orthorhombic Ca$_2$Hf$_2$SnCl$_5$ in Immm by GGA-PBEsol → average volume per atom 23.2 Å³/atom
WS3 in P6/mmm, at 3 GPa by SevenNet-0 (machine-learned potential) → average volume per atom 26.1 Å³/atom
hexagonal Sc$_4$CdPb in P$\bar{6}$m2, +2% uniaxial deformation along [1$\bar{1}$00] by GGA-PBEsol → average volume per atom 22.6 Å³/atom
Ba3Ca in Fm-3m by GGA-PBE → average volume per atom 57.3 Å³/atom
rhombohedral AlCu in R$\bar{3}$m by AM05 → average volume per atom 13.2 Å³/atom [experiment: AlCu (C2/m): volume = 14.03 Å³/atom (diffraction)]
monoclinic SnSi$_4$C in Cm, -1.5% biaxial strain parallel to (010) by GGA-PBE → average volume per atom 19.6 Å³/atom
tetragonal ZnGeO$_2$ in P4mm by rev-vdW-DF2 → average volume per atom 15.0 Å³/atom
hexagonal B$_2$NAs in P$\bar{6}$m2 by rev-vdW-DF2 → average volume per atom 13.4 Å³/atom
orthorhombic FeCoB$_2$ in Pmn2$_1$ by r²SCAN → average volume per atom 7.8 Å³/atom
B4 magnesium oxide, +3% biaxial strain parallel to (11$\bar{2}$0) by rigid-ion Morse (force field) → average volume per atom 12.4 Å³/atom [experiment: unstrained MgO (Fm-3m): volume = 9.28 Å³/atom (77 K, diffraction)]
hexagonal Ru$_5$Ir in P$\bar{6}$m2 by GGA-PBE → average volume per atom 13.9 Å³/atom
cubic Be$_5$Pd in F$\bar{4}$3m, +0.5% biaxial strain parallel to (110) by PET-OMat-S (machine-learned potential) → average volume per atom 9.0 Å³/atom